| Crystal | Symmetry | System | Method | Remark | Result | expt. |
|---|---|---|---|---|---|---|
| L10 NiCu | - | - | LDA (VWN) | doubtful | D(E) averaged from about 0.2 eV below to about 0.2 eV above EF 1.126 states/eV per atom | - |
| Zr4CoIr3Sb4 | P-43m, cubic | at the lattice parameters of Ti4CoIr3Sb4 | DFT (PBEsol) | - | ε(0) 21 | - |
| MoVS2Te2 | P3m1, trigonal | - | DFT-LDA | - | net spin moment 0.1 μB per atom | - |
| Sn5S3Se7 | P3m1, trigonal | (0001)-plane biaxial strain: -1.5% | DFT-LDA | - | elastic strain energy 4.412 meV per atom; mean in-plane normal stress in the tension-positive convention -2.058 GPa | - |
| RuCoAg2 | Fm-3m, cubic | - | WC | - | D(E) averaged from about 0.2 eV below to about 0.2 eV above EF 1.173 states/eV per atom; average Fermi velocity 2.717 10⁵ m/s; spin polarization near EF -69.65 %; maximum spin magnetic moment on a single atom 1.918 μB | - |
| Ba2ZrSnO6 | Fm-3m, cubic | - | SevenNet-l3i5+D3(BJ) (machine-learned potential) | - | formation energy per atom -2.8 eV/atom | - |
| TlCdVF6 | P42nm, tetragonal | - | PBE+U | - | net spin moment 0.2 μB per atom | - |
| Li8HfO6 | R-3, rhombohedral | (0001)-plane biaxial strain: -0.8% | DFT (PBEsol) | - | lattice parameter a 5.399 Å; lattice parameter c 15.43 Å; calculated density 4.222 g/cm³; average nearest-neighbor distance 1.914 Å; shortest O–neighbor distance in the first coordination shell 1.863 Å; longest O bond length in the first coordination shell 2.361 Å | - |
| InGa3Sb4 | Amm2 | - | DFT (PBEsol) | - | formation energy per atom -0.1 eV/atom | - |
| ZrTi3Nb2N6 | P4/mmm, tetragonal | +1.5% uniaxial deformation along [100] | DFT (PBEsol) | - | atomic volume 10 A^3/atom | - |
| phenacite-type trigermanium tetranitride | - | - | DFT (PBE) | - | C33 385.4 GPa; C44 65.67 GPa; VRH Poisson's ratio 0.303; empirically estimated Vickers hardness 11.90 GPa; polycrystalline longitudinal sound velocity 7.399 km/s; isotropic aggregate VS 3.930 km/s | Ge3N4 (Fd-3m): Vickers hardness 28 GPa (load 1 N) |
| Y2Pt2BiSb | R3m, rhombohedral | - | DFT (PBE) | without LO-TO splitting | ω_max(Γ) 184 cm^-1 | - |